DFT results

| Formula | Space group | System | Functional | Remark | Result | measured |
|---|---|---|---|---|---|---|
| CrV2Nb3 | Cmmm | under biaxial strain of +3.6% in the (001) plane | r²SCAN | - | D(E) averaged from about 0.2 eV below to about 0.2 eV above EF 1.374 states/eV per atom; ΔE vs. the undeformed cell 28.09 meV per atom; mean in-plane stress (negative in compression) 8.285 GPa | - |
| AgZnSr | P-6m2 | keeping the SrAuAg lattice | rSCAN | - | D(E) averaged from about 0.2 eV below to about 0.2 eV above EF 0.609 states/eV per atom | - |
| Ni3Si | Pm-3m | - | vdW-DF-cx | - | D(E) averaged from about 0.2 eV below to about 0.2 eV above EF 0.547 states/eV per atom; ⟨vF⟩ 1.512 10⁵ m/s | - |
| CsCl-type RuSi | - | - | PBEsol | - | D(E) averaged from about 0.2 eV below to about 0.2 eV above EF 0.129 states/eV per atom; isotropically averaged Drude plasma energy 5.695 eV; direction-averaged resistivity scaling figure of merit (ρ0λ) 17.36 10⁻¹⁶ Ω m² | - |
| InSn | P4/mmm | - | r²SCAN | - | D(E) averaged from about 0.2 eV below to about 0.2 eV above EF 0.512 states/eV per atom | - |
| ReTiSSe3 | P3m1 | - | r2SCAN+rVV10+SOC | - | D(E) averaged from about 0.2 eV below to about 0.2 eV above EF 0.474 states/eV per atom; highest spin magnetic moment among all atomic sites 0.867 Bohr magnetons; largest orbital moment magnitude on any atom 0.228 Bohr magnetons | - |
| Al3Rh2 | P-3m1 | keeping the Pt2Al3 lattice | r²SCAN | - | D(E) averaged from about 0.2 eV below to about 0.2 eV above EF 0.567 states/eV per atom | - |
| MgZr2 | I4/mmm | keeping the Zr2Cd lattice | LDA+SOC | - | D(E) averaged from about 0.2 eV below to about 0.2 eV above EF 0.979 states/eV per atom; ⟨vF⟩ 2.989 10⁵ m/s | - |
| Ti2PtAg | P4/mmm | - | MS-PBEl | - | D(E) averaged from about 0.2 eV below to about 0.2 eV above EF 1.202 states/eV per atom; ⟨vF⟩ 3.669 10⁵ m/s | - |
| GaAu2BaGe | I-4m2 | under biaxial strain of -1.5% in the (110) plane | mBEEF | - | D(E) averaged from about 0.2 eV below to about 0.2 eV above EF 0.421 states/eV per atom; ΔE vs. the undeformed cell 2.024 meV per atom; mean in-plane stress (negative in compression) -1.009 GPa | - |
| FeAuI4 | I-4 | - | rev-vdW-DF2 | not the ground state | D(E) averaged from about 0.2 eV below to about 0.2 eV above EF 0.336 states/eV per atom; spin polarization around the Fermi energy -5.26 %; highest spin magnetic moment among all atomic sites 3.439 Bohr magnetons | - |
| PdSc3O | I4/mcm | - | HISS | - | D(E) averaged from about 0.2 eV below to about 0.2 eV above EF 0.508 states/eV per atom | - |
| RhAg2Ru3Mo2 | Amm2 | - | optPBE-vdW | - | D(E) averaged from about 0.2 eV below to about 0.2 eV above EF 0.773 states/eV per atom | - |
| Zr2NiGe | P21/m | - | BLYP | - | D(E) averaged from about 0.2 eV below to about 0.2 eV above EF 1.001 states/eV per atom | - |
| Al2CuPt3Y2 | P3m1 | - | r²SCAN | - | D(E) averaged from about 0.2 eV below to about 0.2 eV above EF 0.505 states/eV per atom | - |
| Pb2Ge3 | Imma | keeping the Sn2Ge3 lattice | HSE06 | - | D(E) averaged from about 0.2 eV below to about 0.2 eV above EF 0.125 states/eV per atom | - |
| HfNi4Al3 | P4/mmm | - | HSE06 | - | D(E) averaged from about 0.2 eV below to about 0.2 eV above EF 0.329 states/eV per atom | - |
| TaTi3Au2 | Amm2 | - | PBEsol | - | D(E) averaged from about 0.2 eV below to about 0.2 eV above EF 0.941 states/eV per atom; Hill-averaged shear modulus GH 44.97 GPa; aggregate Young's modulus Y (VRH) 123.4 GPa; Poisson's ratio (Voigt–Reuss–Hill average) 0.372; longitudinal wave speed cL in a polycrystal 4.301 km s⁻¹; isotropic aggregate VS 1.940 km s⁻¹ | - |
| TiGaAl | P-6m2 | on the lattice of ScGaAl | SCAN | - | D(E) averaged from about 0.2 eV below to about 0.2 eV above EF 0.659 states/eV per atom; ⟨vF⟩ 3.765 10⁵ m/s | - |
| InAg2 | Cmcm | under biaxial strain of +0.75% in the (001) plane | v2-sregTM | - | D(E) averaged from about 0.2 eV below to about 0.2 eV above EF 0.273 states/eV per atom | - |
| TaCo2Al | Fm-3m | -2.25% uniaxial strain along [110], other dimensions held | mBEEF | - | D(E) averaged from about 0.2 eV below to about 0.2 eV above EF 0.203 states/eV per atom; ⟨vF⟩ 4.915 10⁵ m/s; spin polarization around the Fermi energy 100 %; highest spin magnetic moment among all atomic sites 1.133 Bohr magnetons; ΔE vs. the undeformed cell 8.258 meV per atom; stress along the uniaxial loading direction (positive for tension) -9.364 GPa | unstrained TaCo2Al (Fm-3m): ordered moment = 0.75 μB (for Co) |
| GaAu2Y3 | P4/mmm | +1.5% axial strain in the [100] direction | r2SCAN+SOC | - | D(E) averaged from about 0.2 eV below to about 0.2 eV above EF 0.522 states/eV per atom; ΔE vs. the undeformed cell 1.249 meV per atom; stress along the uniaxial loading direction (positive for tension) 1.032 GPa | - |
| B1 HfN | - | under biaxial strain of +2% in the (111) plane | LDA | - | D(E) averaged from about 0.2 eV below to about 0.2 eV above EF 0.292 states/eV per atom; ⟨vF⟩ 11.01 10⁵ m/s; ΔE vs. the undeformed cell 13.46 meV per atom; mean in-plane stress (negative in compression) 9.723 GPa | - |
| Ru4NiCo | P4/mmm | - | PBEsol | - | D(E) averaged from about 0.2 eV below to about 0.2 eV above EF 1.165 states/eV per atom; Hill-averaged shear modulus GH 175.2 GPa; aggregate Young's modulus Y (VRH) 440.9 GPa; elastic constant C11 590.7 GPa; elastic constant C12 116.5 GPa; elastic constant C13 221.3 GPa | - |